Simulation summary

SG4 gives L12 Cu₃Au [Pm-3m, cubic] a density of states N(E) averaged over approximately EF ± 0.4 eV of 0.287 states/eV per atom.

MS-B86bl gives a neutral vacant zinc site (8-fold site) in Zn₃Hf₅ [P4/mmm, tetragonal] (32-atom supercell) a density of states N(E) averaged over approximately EF ± 0.4 eV of 0.667 states/eV per atom.

SOGGA11 predicts that InPd₃Mg₄ [P4/mmm, tetragonal] (remark: doubtful: it includes the strain energy of another functional's geometry) has a heat of formation of -0.54 eV atom⁻¹.

DFT (r2SCAN) predicts that a fluorine dopant on an oxygen site (next to 2 Cu) in CuBa₂O₃ [Immm, orthorhombic] (1 of 15 replaced) has an energy of substitution of -1.78 eV.

optB86b-vdW gives a neutral vacant nitrogen site in AuLi₇N₂ [Cmmm, orthorhombic] (pure-element reservoirs, 40-atom supercell) (remark: doubtful: it includes the strain energy of another functional's geometry) a defect formation enthalpy ΔHf of 1.69 eV.

WC gives the (10-10) surface of La2Ir [P-3m1] (14.6 Å film) a density of states N(E) averaged over approximately EF ± 0.2 eV of 1.006 states/eV per atom.

DFT (r2SCAN) predicts that B₂PSb [R3m, rhombohedral] has a volume per atom of 14.8 A^3/atom.

rev-vdW-DF2 gives a nanosheet of CoFePI [Pmm2, orthorhombic] (layer count 3) (remark: doubtful) a vacuum work function of 3.26 eV.

revPBE0 gives a bromine dopant on an iodine site in TlScCs₂I₆ [R-3, rhombohedral] (1 of 18 replaced) a calculated maximum bandgap in the neighbourhood of the Fermi energy of 4.166 eV and a calculated occupied-unoccupied gap of 4.166 eV.

r2SCAN+SOC predicts that a neutral vacant yttrium site (next to 2 Bi, 6 Mg and 6 Y) in BiY₆Mg₅ [Immm, orthorhombic] (24-atom supercell) has a density of states N(E) averaged over approximately EF ± 0.4 eV of 0.820 states/eV per atom.

DFT (r2SCAN) predicts that a neutral native oxygen interstitial in MnZnAsO [P4/nmm, tetragonal] (32-atom supercell) has a largest displacement of a host atom of 0.589 Å.

DFT (r2SCAN) gives Ti2In3 [P4/m] a density of states N(E) averaged over approximately EF ± 0.4 eV of 0.602 states/eV per atom.

hybrid DFT (HSE06) predicts that a (110) slab of AlNiRuNb [F-43m, cubic] (film thickness 10.7 Å) (remark: doubtful: it includes the strain energy of another functional's geometry) has a surface formation energy of 2.04 J/m².

PBEsol+DMFT gives a vanadium dopant on a hafnium site in MoHf₂O₆ [C2/m, monoclinic] (x_V = 25%) a largest lasting magnetic moment of any d shell in the paramagnetic regime of 1.932 μ_B and a largest instantaneous d-electron local moment of 2.170 μ_B.

r2SCAN+rVV10 gives a neutral Se vacancy (site 1 of 5) in NbW3Se5Te3 [P3m1] (36-atom cell, from the pure elements) a defect formation enthalpy ΔHf of 3.52 eV.

DFT-PBEsol predicts that a slab model of the (001) surface of AgPt₅Mg₆ (t_film ≈ 14 Å, surface ∥ parent {101}_tet, Cd replacing the outermost Mg) has a density of states N(E) averaged over approximately EF ± 0.2 eV of 0.294 states/eV per atom.

r2SCAN+D3(BJ) gives SnPtS2Se2 [Cm] an electron effective mass of 0.39 m₀.

rSCAN gives TlCs₂Sb [P2₁/m, monoclinic] (remark: doubtful: it includes the strain energy of another functional's geometry) a heat of formation of -0.43 eV atom⁻¹.

Experimentally, GaAgSe2 (I-42d) has a band gap of 1.83 eV. HISS predicts that chalcopyrite GaAgSe₂ [I-42d, tetragonal] has a calculated maximum bandgap in the neighbourhood of the Fermi energy of 1.927 eV and a calculated occupied-unoccupied gap of 1.927 eV.

DFT (LDA) predicts that Mo₃Ti [Immm, orthorhombic] (remark: doubtful: it includes the strain energy of another functional's geometry) has a heat of formation of -0.15 eV atom⁻¹.

SevenNet-l3i5 (machine-learned potential) gives Mg5Pt6In [Immm] a min. optical phonon freq. at Γ (imag. as negative) of 71.35 cm⁻¹.

SG4 gives a (001) slab of AlAg₂SrSe₄ [I222, orthorhombic] (film thickness 7.8 Å) a calculated band gap Eg of 0.00 eV.

PET-MAD-S 1.6 (machine-learned potential) predicts that a neutral vacant copper site (6-fold site) in Cu₂Au [P6₃/mmc, hexagonal] (36-atom host supercell, Cu-rich regime) has a defect formation enthalpy ΔHf of 0.51 eV.

rev-vdW-DF2 gives a neutral vacant rhodium site (site 2 of 3) in Ga₃ZnRh₄La₂ [P-4m2, tetragonal] (30-atom supercell) a density of states N(E) averaged over approximately EF ± 0.4 eV of 0.560 states/eV per atom.

When Nb3Te4 (P63/m) is measured, a = 10.671, c = 3.647 Å (X-ray powder diffraction). DFT (r2SCAN) gives Nb3Te4 [P63/m] a cell length a of 10.80 Å and a cell parameter along the c axis of 3.667 Å.

BEEF-vdW gives a (0001) slab of Mo₆Ta [R-3m, rhombohedral] (film thickness 12.7 Å) a density of states N(E) averaged over approximately EF ± 0.2 eV of 0.956 states/eV per atom.

HLE17 predicts that Pt₁₂ScMg₃ [P4/mmm, tetragonal] has a density of states N(E) averaged over approximately EF ± 0.4 eV of 0.759 states/eV per atom.

PET-OMAD-S (machine-learned potential) predicts that a (001) slab of BiZr₂Sc [Cmcm, orthorhombic] (film thickness 8.5 Å) has a surface formation energy of 1.35 J/m².

LDA (VWN) predicts that Cu₅Mg [C2/m, monoclinic] has a density of states N(E) averaged over approximately EF ± 0.2 eV of 0.315 states/eV per atom.

PET-OMAD-S (machine-learned potential) predicts that Mg₆SiCTe₂ [Fm-3m, cubic] has a Voigt–Reuss–Hill shear modulus of 27.44 GPa, an E_Hill of 71.13 GPa, a highest Gamma-point phonon wavenumber of the calculated cell of 558.0 cm⁻¹, a Poisson's ratio νH in the Hill approximation of 0.296, a vL (polycrystal) of 5.207 km s⁻¹ and a vt (polycrystal) of 2.803 km s⁻¹.

SevenNet-0 (machine-learned potential) gives Ti4Al5 [I4/mmm] a volume per atom of 15.9 A^3/atom.

MACE-MPA-0 (machine-learned potential) gives SnYBa₂O₆ [Fm-3m, cubic] a heat of formation of -2.65 eV atom⁻¹.